r²SCAN gives Sn_As in RbK2Cu3As2 (space group R-3m, No. 166) (site fraction 1/8) a substitutional energy of 2.16 eV.
HSE predicts that the (100) RbO4Br surface (space group Pnma, No. 62) (9.4 Å thick) has an E_vac − E_CBM of 2.54 eV.
HSE gives the (010) Mn2Fe2Co surface (space group Fmmm, No. 69) (7.9 Å thick) (remark: doubtful) a work function Φ of 4.74 eV.
HSE predicts that Ru3Pt5Al8 (space group Pm-3m, No. 221) (remark: doubtful) has a mean density of states in a window of roughly ±0.4 eV centred on EF of 0.248 states/eV per atom.
r²SCAN+rVV10 predicts that the (11-20) RbFeO6I surface (space group P312, No. 149) (10.1 Å thick) (remark: doubtful: it includes the strain energy of another functional's geometry) has a surface formation energy of 0.98 J m-2.
GGA-PBEsol gives Cr2GaN MAX phase a mean density of states in a window of roughly ±0.4 eV centred on EF of 0.999 states/eV per atom, a spin polarization around the Fermi energy of 5.13 % and a largest single-site spin moment (m_max) of 0.259 μB. As measured, it has an ordered moment of 1.56 μB (for Cr, 6 K, neutron powder diffraction).
HSEsol predicts that the (101) Ba5AgZn4 surface (space group P4/mmm, No. 123) (11.8 Å thick) has a mean density of states in a window of roughly ±0.2 eV centred on EF of 0.719 states/eV per atom.
PET-MAD-S 1.6 (machine-learned potential) gives Zn_Al (site 2 of 2) in In3GaAl2As6 (space group Pm, No. 6) (site fraction 1/4) a substitutional energy of 0.90 eV.